Calculated properties

Within r²SCAN, the (001) facet of NaGdZn6V16O48 in C2 is found to have a surface energy of 0.6 J/m2.

Sc2CrO6 (scandium chromium oxide) in I-42m was studied in r²SCAN, where its formation energy equals -2.9 eV/atom.

Within HSE, raspite (PbWO4) in P21/c is found to have a calculated least direct gap of 3.95 eV and a calculated band gap with spin-orbit coupling of 3.75 eV. Experimentally, it has an optical gap of 3.75 eV (6 K, exciton band from reflectance with Kramers-Kronig analysis).

Within the study of a defect (r2SCAN, against HSE06's band edges), a F_i center in calcium ferrite-type CaAl2O4 in Pnma is found to have a defect's formation energy in mid-gap, under the growth that favours it of 4.92 eV and a mid-gap cost of interstitial F from its element of 1.10 eV.

NaLaCuWO6 in P21/m was studied in HSE, where its calculated band gap equals 3.7 eV.

Within r²SCAN, Sc4Zr3N8 (scandium zirconium nitride) in R-3m is found to have a volume of 12 Å³/atom.

SrZnO2 (strontium zinc oxide) in P-4m2 was studied in r²SCAN, where its bulk modulus equals 99 GPa.

Within r²SCAN, TaMo2C3 (tantalum molybdenum carbide) in P63/mmc is found to have a shear modulus of 221 GPa and a Young's modulus of 547 GPa.